{"formula": "Cd₃SiO₅ (tricadmium silicate)", "sg": "P4/nmm, #129", "xc": "GGA-PBE", "cell length a [Å]": 6.924, "c [Å]": 5.075, "experimental value": "a = 6.835, c = 4.954 Å (X-ray diffraction)"}
{"formula": "ordered Ba₀.₅Sr₀.₅ZrO₃", "sg": "Imm2, #44", "xc": "MACE-MPA-0 (machine-learned potential)", "average volume per atom [Å^3/atom]": 14.9}
{"formula": "ordered In₀.₅Ga₀.₂₅Al₀.₂₅Sb(010)", "sg": "Cm, #8", "case": "6.8 Å film", "xc": "r²SCAN", "calculated minimum direct band gap [eV]": 0.683}
{"formula": "Cd₃SSeTe(112̄0)", "sg": "P3m1, #156", "case": "8.8 Å film", "xc": "HSE", "calculated band gap [eV]": 2.16}
{"formula": "BN (boron nitride)", "sg": "P6̄m2, #187", "case": "2D form, 1 layer", "xc": "PBE0@PBE", "calculated minimum direct band gap [eV]": 6.842, "experimental value": "BN (hexagonal (layered), P63/mmc): smallest direct gap 6.42 eV (film, 300 K, photocurrent excitation spectroscopy)"}
{"formula": "ordered Sn₀.₅Ge₀.₅O₂(010)", "sg": "Cmmm, #65", "case": "10.0 Å film", "xc": "HSE06@PBE", "E_vac − E_VBM [eV]": 8.54}
{"formula": "ordered In₀.₄Al₀.₆N", "sg": "R3̄m, #166", "case": "Vac_N⁰ defect (site 3 of 3), 40-atom cell, from the pure elements", "xc": "r²SCAN+D4", "remark": "doubtful: it includes the strain energy of another functional's geometry", "ΔEf [eV]": 5.30}
{"formula": "BaBiNa", "sg": "P6̄2m, #189", "xc": "SevenNet-l3i5 (machine-learned potential)", "formation enthalpy [eV per atom]": -0.78}
{"formula": "CSi₅", "sg": "I4̄m2, #119", "case": "P_Si defect (site 2 of 3), 1 in 45", "xc": "r²SCAN", "density of electronic states g(E) within roughly 0.4 eV on either side of the Fermi level [states/eV per atom]": 0.108}
{"formula": "FeRbTe₂", "sg": "C2/c, #15", "xc": "GGA-PBE", "largest local spin magnetic moment μ_spin [Bohr magnetons]": 2.931}
{"formula": "monoclinic sodium hydroxide(010)", "sg": "P2₁/m, #11", "case": "11.8 Å film", "xc": "r²SCAN+D3(BJ)", "E_vac − E_VBM [eV]": 4.31}
{"formula": "O₄SnV", "sg": "Cmmm, #65", "xc": "PET-OMat-S (machine-learned potential)", "average volume per atom [Å^3/atom]": 11.5}